formula & symmetry & case & method & remark & E_form [eV] & experiment \\
\hline
W2MoReS8 & Pmm2 & neutral vacancy on the tungsten sublattice (VW) (site 1 of 2), 24-atom cell, μ_i = μ_i(pure element) & PBE+D3(BJ) & - & 6.05 & - \\
Al2TeSe & R3m & neutral aluminum self-interstitial (Al_i), 52-atom cell, μ_i = μ_i(pure element) & DFT-LDA & doubtful: it includes the strain energy of another functional's geometry & 1.69 & - \\
SrAu2 & P6/mmm & neutral vacancy on the strontium sublattice (VSr), 36-atom supercell, Sr-rich conditions & revTPSS & doubtful: it includes the strain energy of another functional's geometry & 3.78 & - \\
Pt2ZnAg & P4/mmm & neutral Pt vacancy, 32-atom cell, from the pure elements & PET-OMat-S (machine-learned potential) & - & 1.02 & - \\
ecandrewsite (zinc metatitanate) & - & neutral vacancy on the oxygen sublattice (VO), 40-atom cell, μ_i = μ_i(pure element) & DFT (PBEsol) & - & 4.97 & - \\
face-centered cubic hafnium metal & - & neutral hafnium self-interstitial (Hf_i), 27-atom cell, μ_i = μ_i(pure element) & r2SCAN meta-GGA & doubtful: it includes the strain energy of another functional's geometry & 4.31 & - \\
delta-dinickel silicide & - & neutral antisite nickel on the silicon sublattice (NiSi), 24-atom supercell, Ni-rich conditions & DFT (PBEsol) & - & 0.00 & - \\
GaAlP2 & P3m1 & neutral vacancy on the gallium sublattice (VGa) (site 1 of 3), 36-atom cell, μ_i = μ_i(pure element) & r2SCAN meta-GGA & doubtful: it includes the strain energy of another functional's geometry & 4.68 & - \\
GaAl4 & P-1 & neutral B interstitial, 35-atom cell, Al-rich & DFT (PBEsol) & - & 1.24 & - \\
MgY2Te4 & P-6m2 & neutral Y-on-Mg antisite, 28-atom cell, from the pure elements & PET-OMat-S (machine-learned potential) & - & -0.98 & - \\
Cd3ZnS4 & P-43m & neutral cadmium self-interstitial (Cd_i), 32-atom cell, μ_i = μ_i(pure element) & DFT (PBE) & - & 2.44 & - \\
Hg2Zn3S5 & Cm & neutral vacancy on the sulfur sublattice (VS) (site 2 of 5), 30-atom cell, μ_i = μ_i(pure element) & r2SCAN meta-GGA & - & 4.08 & - \\
InGaAl2P4 & Pm & neutral Al-on-In antisite, 32-atom cell, from the pure elements & LAK & doubtful: it includes the strain energy of another functional's geometry & -0.91 & - \\
CdZn2O3 & P3m1 & neutral vacancy on the zinc sublattice (VZn) (site 2 of 2), 24-atom cell, μ_i = μ_i(pure element) & DFT (PBE) & - & 5.46 & - \\
WMo3S6Se2 & Cm & neutral vacancy on the sulfur sublattice (VS) (site 3 of 6), 24-atom cell, μ_i = μ_i(pure element) & r2SCAN meta-GGA & doubtful: it includes the strain energy of another functional's geometry & 2.96 & - \\
Hf3S4Se2 & - & neutral antisite selenium on the sulfur sublattice (SeS) (site 2 of 4) in a sheet, 27-atom cell, μ_i = μ_i(pure element) & PET-MAD-S 1.6 (machine-learned potential) & - & 0.46 & - \\
HfZrS4 & P-3m1 & neutral S vacancy (site 3 of 4), 36-atom cell, from the pure elements & DFT-LDA & doubtful: it includes the strain energy of another functional's geometry & 3.58 & - \\
CdZn5Te6 & P1 & neutral vacancy on the tellurium sublattice (VTe) (site 5 of 6), 24-atom cell, μ_i = μ_i(pure element) & PET-MAD-S 1.6+D3(BJ) (machine-learned potential) & - & 3.23 & - \\
platinum (Pt) & - & neutral vacancy (VPt), 27-atom cell, μ_i = μ_i(pure element) & r2SCAN meta-GGA & - & 0.64 & Pt (Fm-3m): vacancy formation energy = 1.35 eV (by positron annihilation) \\
B20 chromium monosilicide & - & neutral hydrogen interstitial (H_i), 32-atom supercell, Si-rich conditions & DFT (PBE) & doubtful: it includes the strain energy of another functional's geometry & 0.12 & - \\
cuprite dicopper oxide & - & neutral vacancy on the oxygen sublattice (VO), 24-atom supercell, O-rich conditions & MACE-MPA-0+D3(BJ) (machine-learned potential) & - & 2.16 & - \\
MgZnO2 & P-4m2 & neutral O vacancy, 32-atom cell, from the pure elements & rev-vdW-DF2 & doubtful: it includes the strain energy of another functional's geometry & 4.97 & - \\
GeSi2N4 & Pm & neutral N vacancy (site 6 of 8), 28-atom cell, from the pure elements & DFT (PBE) & doubtful: it includes the strain energy of another functional's geometry & 5.47 & - \\
InGaAl2O6 & R3 & neutral antisite indium on the gallium sublattice (InGa), 40-atom cell, μ_i = μ_i(pure element) & PBE+D3(BJ) & doubtful: it includes the strain energy of another functional's geometry & 0.80 & - \\
β-germanium(IV) nitride & P6_3/m & neutral nitrogen self-interstitial (N_i), 28-atom supercell, N-rich conditions & PET-OMat-S (machine-learned potential) & - & 4.28 & - \\
tetragonal perovskite lead titanium oxide & - & neutral vacancy on the oxygen sublattice (VO) (next to 2 Ti), +2% biaxial (001) strain, 40-atom supercell, elemental reference states & DFT (PBEsol) & - & 4.76 & - \\
KInSn & F-43m & neutral vacancy on the tin sublattice (VSn), 24-atom cell, μ_i = μ_i(pure element) & PBE+D3 & doubtful: it includes the strain energy of another functional's geometry & -0.01 & - \\
Hf7ZrCN7 & P1 & neutral N vacancy (site 6 of 7), 32-atom cell, from the pure elements & DFT (PBEsol) & doubtful & 3.35 & - \\
LaYNb2O8 & C2 & neutral vacancy on the oxygen sublattice (VO) (site 1 of 4), 24-atom cell, μ_i = μ_i(pure element) & DFT (PBE) & doubtful: it includes the strain energy of another functional's geometry & 5.44 & - \\
cubic boron antimonide & - & neutral vacancy on the antimony sublattice (VSb), 32-atom supercell, B-rich conditions & DFT (PBE) & - & 5.94 & - \\
TiRuO4 & P-42_1m & neutral oxygen self-interstitial (O_i), 24-atom cell, μ_i = μ_i(pure element) & rSCAN & doubtful: it includes the strain energy of another functional's geometry & 2.06 & - \\
HgSnNP & P3m1 & neutral antisite tin on the mercury sublattice (SnHg), 36-atom cell, μ_i = μ_i(pure element) & PET-OMat-S (machine-learned potential) & - & -1.55 & - \\